rhombohedral ordered Mg₀.₃₇₅Cd₀.₆₂₅Se₀.₂₅Te₀.₇₅ (#160) by LDA -> average electron effective mass 0.12 m0
CuCa2GaSe4 (I-42m) by PBEsol+D3(BJ) -> average electron effective mass 0.18 m0
hexagonal BN (#194), +1.2% biaxial strain in the (0001) plane by r²SCAN -> average electron effective mass 0.58 m0
orthorhombic bismuth niobium oxide (BiNbO₄) (#31) by PBE -> average electron effective mass 1.85 m0
monoclinic palladium platinum chloride (PdPtCl₄) (#7) by PBEsol (remark: doubtful) -> average electron effective mass 1.95 m0
SnGeSiS6 (Cc), -3% biaxial strain in the (001) plane by r²SCAN -> average electron effective mass 0.59 m0
ScTeCl, sheet, +1% uniaxial strain along a shortest lattice vector by r²SCAN+rVV10 -> average electron effective mass 0.86 m0
monoclinic ordered CuIn₀.₅Ga₀.₅O₂ (#12), +2% uniaxial strain along [001] by LAK -> average electron effective mass 0.49 m0
orthorhombic HfGeSi₂O₈ (#44), +2% biaxial strain in the (001) plane, other dimensions held by PBEsol -> average electron effective mass 0.34 m0
rutile TiO2 (P42/mnm) by r²SCAN (remark: doubtful) -> average electron effective mass 0.88 m0 [lab value: TiO2 (anatase, I41/amd): electron mass 1 m_e (single crystal)]
MgIn2S2Se2 (C2) by PBEsol -> average electron effective mass 0.18 m0
rhombohedral ordered In₀.₅Ga₀.₅P (#160), -2% biaxial strain in the (0001) plane by PBE -> average electron effective mass 0.07 m0 [lab value: In0.5Ga0.5P (alloy, F-43m): electron mass 0.092 m_e (film, optically detected cyclotron resonance)]
cubic barium titanium oxide (BaTiO₃) (#221), on the lattice of PbTiO3 by LDA (VWN) -> average electron effective mass 0.54 m0 [lab value: unstrained BaTiO3 (P4mm): electron mass 6.5 m_e]
tetragonal LaTeCl (#129) by AM05 -> average electron effective mass 0.40 m0
orthorhombic ordered Hf₀.₂₅Ti₀.₇₅O₂ (#71), +1.5% uniaxial strain along [010] by r²SCAN (remark: doubtful) -> average electron effective mass 1.13 m0
cubic magnesium fluoride (MgF₂) (#205) by r²SCAN -> average electron effective mass 0.51 m0
tetragonal ordered Ba₀.₅Sr₀.₅TiO₃ (#123) by LDA+U -> average electron effective mass 0.59 m0
monoclinic ordered LiTa₀.₅Nb₀.₅O₃ (#5) by WC -> average electron effective mass 1.68 m0
cubic potassium platinum hydride (K₂PtH₆) (#225) by PBE -> average electron effective mass 0.59 m0
orthorhombic MgGeAs₂ (#33) by vdW-DF-cx -> average electron effective mass 0.06 m0
delafossite ScCuO₂ (#166), at 1.5 GPa by PBEsol -> average electron effective mass 0.64 m0
hexagonal Al₆N₅P (#187) by PBE+D3 -> average electron effective mass 0.23 m0
Ga2AlPAs2 (I-4m2) by r²SCAN (remark: doubtful) -> average electron effective mass 0.11 m0
monoclinic cadmium zinc oxide (CdZn₆O₇) (#12) by LDA -> average electron effective mass 0.20 m0
magnesite (MgCO₃) by PBE -> average electron effective mass 1.17 m0
GaBN2 (P-4m2) by r²SCAN -> average electron effective mass 0.46 m0
trigonal ordered W₀.₅Mo₀.₅S₁.₅Se₀.₅ (#156), +1.5% uniaxial strain along [1-100] by GFN1-xTB (tight binding) -> average electron effective mass 0.99 m0
orthorhombic barium lead zirconium oxide (BaPbZr₂O₆) (#25), +6.75% shear strain between [001] and [100] by PBE -> average electron effective mass 0.66 m0
tetragonal Sr₂TiGeO₆ (#87), on the lattice of Sr2TiPbO6 by vdW-DF2 (remark: doubtful) -> average electron effective mass 0.43 m0
tetragonal ordered AlAs₀.₅Sb₀.₅ (#115), -1% uniaxial strain along [100] by LDA -> average electron effective mass 0.16 m0
trigonal Sn₃SSe₅ (#156) by PBE+D3 -> average electron effective mass 0.27 m0
Ba2H3NO6 (P-62m), on the lattice of Sr2H3NO6 by TASK (remark: doubtful: the differences between the cells may be largely numerical noise or rounding) -> average electron effective mass 2.22 m0